Computed values

Crystal; Space group; System; experimental value; Method; Remark; Result
ZrMoGeSi3; #38; -; -; WC; -; density of states within about 0.2 eV of the Fermi energy 0.401 states/eV per atom
WMoTe4; -; two-dimensional (2D) nanosheet, both in-plane lattice constants changed by +1%; -; PBE0@PBE; -; conduction band minimum below the vacuum level 3.1 eV
ZrTi3Si4; #11; ε_[010] = +1.5%, uniaxial; -; r²SCAN; doubtful: the average over energy may be far from the value at the Fermi level itself, and can even change the other way; density of states within about 0.4 eV of the Fermi energy 0.360 states/eV per atom
BaAl2ZrO6; #155; -; -; RPBE; -; mh* (harmonic average over directions) 1.082 mₑ
TeMoO6; #127; -; -; HSE06@PBE; -; calculated band gap 1.9 eV
PtSe2; -; two-dimensional (2D) nanosheet, uniaxial strain of -0.5% in the sheet plane, transverse to the shortest primitive vector; -; HSEsol; -; calculated band gap 1.9 eV
cuprite-type Ag2O; -; applied [001]–[110] shear of +2.4%; -; r²SCAN; -; "E_strain -0.037 meV/atom; shear stress -0.023 GPa"
Sb2Te3; -; two-dimensional (2D) nanosheet; -; HSE06@PBE; -; calculated lowest direct bandgap 1.159 eV
FeIrP; #38; (001) in-plane biaxial strain of -3%, no out-of-plane cell relaxation; -; GGA-PBE; doubtful; "density of states within about 0.2 eV of the Fermi energy 0.358 states/eV per atom; spin polarization P close to the Fermi level -51.40 %; E_strain 39.05 meV/atom"
TiGeC2; #186; -; -; PET-MAD-S 1.6 (machine-learned potential); -; stiffness matrix element C44 63.35 GPa
PtSSe; -; two-dimensional (2D) nanosheet, both in-plane lattice constants changed by +3%; -; GFN1-xTB (tight binding); -; calculated band gap 1.1 eV
LuTaO4; #13; -; "a = 5.237, b = 5.424, c = 5.058 Å (M'-type fergusonite, P2/a, ceramic, P2/a setting, powder XRD, on the paper's own axes); LuTaO4 (phase not stated): density = 9.75 g/cm³"; GGA-PBE; -; "ρ 9.139 g/cm^3; mean NN distance 1.982 Å; a-axis lattice constant 5.034 Å; unit-cell edge length b 5.772 Å; cell length c 5.262 Å; β (conventional cell) 93.50 °"
LuTa3O9; #11; -2.25% isotropic strain within the (100) plane; -; HSE06@PBE; -; calculated band gap 5.5 eV
RuCo; R-3m; -; -; GGA-PBEsol; not the ground state; "density of states within about 0.2 eV of the Fermi energy 1.379 states/eV per atom; mean magnitude of the group velocity on the Fermi surface 4.057 10⁵ m/s; spin polarization P close to the Fermi level -7.78 %; max. atomic spin moment ms 0.917 μB"
Ge3HfNb2O9; #99; -; -; rVV10; -; "ρ 5.812 g/cm^3; mean NN distance 2.043 Å; a-axis lattice constant 4.074 Å; cell length c 12.50 Å; d_avg (Nb site to first-shell neighbours) 1.832 Å"
Ni2PBr; P3m1; -; -; GGA-PBE; -; net magnetization 0.2 μB/atom
zinc-blende ZnS; -; +0.5% isotropic strain within the (111) plane; -; Stillinger-Weber (force field); -; "E_strain 0.300 meV/atom; mean in-plane normal stress in the tension-positive convention 0.476 GPa"
HgZnSe2; P3m1; -0.8% biaxial strain in the (10-10) plane; -; r²SCAN; -; "cell length c 6.875 Å; ρ 6.811 g/cm^3; mean NN distance 2.505 Å; shortest Se–neighbor distance in the first coordination shell 2.442 Å; largest Se–ligand distance in the first coordination shell 2.642 Å; strain component in the direction normal to (10-10) 0.880 %"
CdZnSSe; #25; at a pressure of 1.5 GPa; -; PBE+D3(BJ); -; effective mass of electrons 0.11 mₑ
Zr3V2MnB6; Immm; -; -; GGA-PBE; -; "a-axis lattice constant 5.044 Å; unit-cell edge length b 6.547 Å; cell length c 17.31 Å"
Lu2AsPO8; #119; +1.6% isotropic strain within the (100) plane; -; GGA-PBEsol; -; mean in-plane normal stress in the tension-positive convention 5.708 GPa
LaH2F; #191; -; -; GGA-PBEsol; -; "softest optical mode frequency at q = 0 (negative if unstable) 46.31 cm^-1; mean electronic dielectric constant ε∞ 3.985"
NaC; I41/acd; +0.75% biaxial strain in the (001) plane; "unstrained NaC (I41/acd): density = 1.6 g/cm³ (X-ray); unstrained NaC (I41/acd): a = 6.757, c = 12.701 Å (diffraction)"; GGA-PBE; -; "a-axis lattice constant 6.832 Å; cell length c 12.57 Å; ρ 1.584 g/cm^3; mean NN distance 1.944 Å; shortest C–neighbor distance in the first coordination shell 1.264 Å; largest C–ligand distance in the first coordination shell 1.264 Å"
TiNiSb; #216; -; -; GGA-PBE; -; B0 125 GPa